DFT results

Formula & Symmetry & System & Functional & Remark & Result & measured \\
\hline
lead(II,IV) oxide & #135 & - & HSE06 & - & volume 18.9 Å³/atom & volume = 18.20 Å³/atom (293 K, diffraction) \\
Ba3Zr2S7 & I4/mmm & - & r2SCAN+rVV10 & - & net magnetic moment 0.00 μB/atom & - \\
NaLi3GeO4 & I4/m & (101) surface & r2SCAN & - & surface energy 0.82 J/m2 & - \\
CoIn2 & Fddd & - & r2SCAN & - & volume 18.5 Å³/atom & volume = 18.46 Å³/atom (diffraction) \\
wurtzite-stannite Cu2CdGeS4 & Pmn21 & - & DD-r2SCANH with spin-orbit coupling & - & calculated band gap 1.75 eV & band gap = 2.05 eV (orthorhombic) \\
AgAsSe3F6 & C2/m & - & r2SCAN+rVV10 & - & volume 16.7 Å³/atom & volume = 17.28 Å³/atom (173 K, diffraction) \\
Be$_2$GeSiN$_4$ (230) & #7 & - & r2SCAN+rVV10 & may be polar & surface energy 2.68 J/m2 & - \\
Ag$_{16}$Mg$_7$HgO$_{32}$ & #82 & nonmagnetic calculation & r2SCAN & - & formation energy -0.78 eV/atom & - \\
Cs2S2O6 & P63mc & - & r2SCAN & - & volume 20.4 Å³/atom & volume = 20.19 Å³/atom (diffraction) \\
Nd$_8$AlCr$_7$O$_{24}$ & #2 & - & r2SCAN+U & - & volume 11.4 Å³/atom & - \\
CaMg$_2$As$_2$ & #164 & - & the study of doping limits (r2SCAN+rVV10, against HSE06's band edges) & - & n-type doping limit below the conduction-band bottom -0.19 eV; p-type doping limit above the valence-band top -0.48 eV & - \\
Sc2IrGa8 & P4/mmm & (113) surface & RPBE & on (113), next to Ga and Sc & barrier to splitting adsorbed N2 in RPBE 2.01 eV; barrier to splitting gaseous N2 in RPBE 1.80 eV; energy of N2's fragments side by side in RPBE 0.17 eV; transition-state energy for splitting N2 in RPBE 1.795 eV & - \\